## alpha-quartz-type GaAsO4, uniaxial strain ε = -0.8% along [11-20]
PBEsol results
lattice constant a: 5.005 Å
lattice constant c: 11.51 Å
density: 4.186 g/cm³
mean distance to the nearest neighbour: 1.728 Å
shortest distance from Ga to its first shell of neighbours: 1.835 Å
longest distance from Ga to its first shell of neighbours: 1.844 Å
experiment: unstrained GaAsO4 (P3121): a = 4.993, c = 11.366 Å (293 K, diffraction); unstrained GaAsO4 (hexagonal, P3121): density 4.2 g/cm³

## rhombohedral V3Mn2Er3O14 [R-3m, #166]
PBE+U results
lattice constant a: 7.145 Å
lattice constant c: 16.87 Å

## anatase HfO2 [I4_1/amd, #141], -1% (001) biaxial strain
PBEsol results
lattice constant a: 3.933 Å
lattice constant c: 10.60 Å
density: 8.526 g/cm³
mean distance to the nearest neighbour: 2.035 Å
shortest distance from Hf to its first shell of neighbours: 2.035 Å
longest distance from Hf to its first shell of neighbours: 2.126 Å
experiment: unstrained HfO2 (phase not stated): density 10.2 g/cm³

## monoclinic VTa3O8 [P2/m, #10], +2% (001) biaxial strain
PBE results
lattice constant a: 4.931 Å
lattice constant b: 3.060 Å
lattice constant c: 9.472 Å
density: 8.387 g/cm³
mean distance to the nearest neighbour: 1.996 Å
shortest distance from Ta to its first shell of neighbours: 1.907 Å